Computed values

GGA-PBEsol gives 2H-ZnSe a mean atomic volume of 22.4 Å³/atom. In the lab, ZnSe (P63mc) shows a volume of 22.39 Å³/atom (diffraction).

MACE-MPA-0 (machine-learned potential) gives rhombohedral Mg<sub>4</sub>MnO<sub>5</sub> (R-3m) (uniaxial strain ε = -1.6% along [0001]) a mean atomic volume of 10.0 Å³/atom.

CHGNet 0.3.0 (machine-learned potential) predicts that tetragonal Ba<sub>2</sub>TaIrO<sub>6</sub> (P4/mmm) has a mean atomic volume of 14.1 Å³/atom.

GGA-PBE predicts that hexagonal Cu<sub>5</sub>Co<sub>3</sub> (P-6m2) has a mean atomic volume of 12.6 Å³/atom.

MACE-MPA-0 (machine-learned potential) predicts that monoclinic LaY<sub>3</sub>O<sub>6</sub> (Cm) has a mean atomic volume of 14.6 Å³/atom.

GGA-PBEsol gives hexagonal HfMoN<sub>2</sub> (P-6m2) a mean atomic volume of 12.4 Å³/atom.

PET-OMAD-S+D3(BJ) (machine-learned potential) predicts that tetragonal PbSrTi<sub>2</sub>O<sub>6</sub> (P4mm) (uniaxial strain ε = -1.5% along [110]) has a mean atomic volume of 11.7 Å³/atom.

PET-MAD-S 1.6 (machine-learned potential) gives Ga4AlAs4Sb (Imm2) (-2.4% uniaxial strain along [001]) a mean atomic volume of 23.8 Å³/atom.

r²SCAN gives Nb2CSi (Pmmn) a mean atomic volume of 14.2 Å³/atom.

GGA-PBEsol gives tetragonal In<sub>2</sub>AlSb<sub>3</sub> (I-4m2) (under biaxial strain of -0.5% in the (001) plane) a mean atomic volume of 32.6 Å³/atom.

optB88-vdW predicts that rhombohedral AgSbTi<sub>2</sub>O<sub>6</sub> (R3) has a mean atomic volume of 13.3 Å³/atom.

MACE-MPA-0 (machine-learned potential) gives rhombohedral K<sub>2</sub>TaNbO<sub>6</sub> (R3m) (under 4 GPa) a mean atomic volume of 13.0 Å³/atom.

r²SCAN gives tetragonal CaCu<sub>2</sub>P<sub>2</sub> (I4/mmm) a mean atomic volume of 15.5 Å³/atom.

WC gives WC-type MoP (under biaxial strain of -3% in the (0001) plane) a mean atomic volume of 13.7 Å³/atom. Experiment gives unstrained MoP (P-6m2) a volume of 14.35 Å³/atom (diffraction).

GFN1-xTB (tight binding) predicts that trigonal SnSi<sub>2</sub> (P3m1) has a mean atomic volume of 25.3 Å³/atom.

SevenNet-0 (machine-learned potential) predicts that HfN (P-6m2) has a mean atomic volume of 12.0 Å³/atom. In experiments on HfN (Fm-3m), the volume is 11.53 Å³/atom (diffraction).

GGA-PBE predicts that 4H-SiC (P63mc starting geometry) has a mean atomic volume of 10.7 Å³/atom. In experiments on SiC (R3m), the volume is 10.35 Å³/atom (diffraction).

MACE-MPA-0 (machine-learned potential) gives monoclinic TaNb<sub>3</sub>N<sub>4</sub> (C2/m) a mean atomic volume of 11.2 Å³/atom.

LDA gives ZrWSiN (R3m) a mean atomic volume of 13.7 Å³/atom.

MEAM (force field) predicts that orthorhombic MnCoNi<sub>2</sub> (Pmmm) has a mean atomic volume of 11.3 Å³/atom.

r²SCAN predicts that monoclinic Sn<sub>2</sub>Si<sub>4</sub>C<sub>5</sub>Ge (Pm) has a mean atomic volume of 13.2 Å³/atom.

GGA-PBEsol gives cubic K<sub>2</sub>AuScCl<sub>6</sub> (Fm-3m) a mean atomic volume of 26.7 Å³/atom.

GGA-PBE predicts that trigonal Hf<sub>2</sub>Nb (P-3m1) has a mean atomic volume of 21.3 Å³/atom.

PBE+D3(BJ) predicts that ZrMoS4 (P-6m2) has a mean atomic volume of 19.3 Å³/atom.